DFT results

According to GGA-PBEsol, CaMg2Bi2 (#164) has a V/N of 29.5 Å3/atom. As measured, it has a volume of 29.57 Å³/atom (173 K, diffraction).

According to PET-MAD-S 1.6 (machine-learned potential), CsLiSnBr4Cl2 (#5) ((001) in-plane biaxial strain of -2%) has a strain energy E_s of 2.360 meV/atom and an average in-plane stress (tensile positive) of -0.555 GPa.

At the GLLB-SC level, Mg3Sb2 (P-3m1) (+1.5% uniaxial strain along [0001], other dimensions held) shows a theoretical E_g^dir of 2.067 eV.

At the r2SCAN meta-GGA level, CsLiCdS2 (P3m1) shows a hole eff. mass (directional harmonic avg.) of 0.816 m₀.

At the PET-MAD-S 1.6 (machine-learned potential) level, AgTl2GaF6 (#164) shows a bulk modulus B of 19 GPa.

At the optPBE-vdW level, CaPd3B (P4mm) (remark: without LO-TO splitting) shows a highest-frequency Γ mode without LO–TO splitting of 507 cm⁻¹.

According to HSEsol, LaAuZnGa2 (#119) has a V/N of 19.7 Å3/atom.

According to WC, Ti4CoAg (#123) (remark: doubtful: it includes the strain energy of another functional's geometry) has a heat of formation of -0.19 eV per atom.

At the r2SCAN+D3(BJ) level, W2SnS3Se3 (Cm) (remark: without LO-TO splitting) shows a highest-frequency Γ mode without LO–TO splitting of 382 cm⁻¹.

According to PET-OMAD-S (machine-learned potential), BaTeSe2 (#99) has a heat of formation of -1.05 eV per atom.

According to GGA-PBEsol, Cs2AuCl (#63) ((001) in-plane biaxial strain of +2.4%) has a V/N of 41.3 Å3/atom.

According to HSE12, rock-salt cadmium selenide ((001) in-plane biaxial strain of -1%) (remark: doubtful) has a theoretical E_g^dir of 2.318 eV. In the lab, unstrained CdSe (P63mc) shows a band gap of 1.74 eV (300 K).

According to r2SCAN meta-GGA, Mo6GaGe (#200) has a heat of formation of -0.18 eV per atom.

At the HSE06 hybrid DFT level, ordered NaBa0.5Sr0.5Bi (#115) shows a theoretical E_gap of 1.14 eV.

At the r2SCAN meta-GGA level, Rb2Zn2H4ClF (#139) shows a heat of formation of -0.69 eV per atom.

At the GGA-PBEsol level, palmierite-type barium orthovanadate (uniaxial [1-100] strain of +1.5%, laterally clamped) (remark: without LO-TO splitting) shows a highest-frequency Γ mode without LO–TO splitting of 858 cm⁻¹.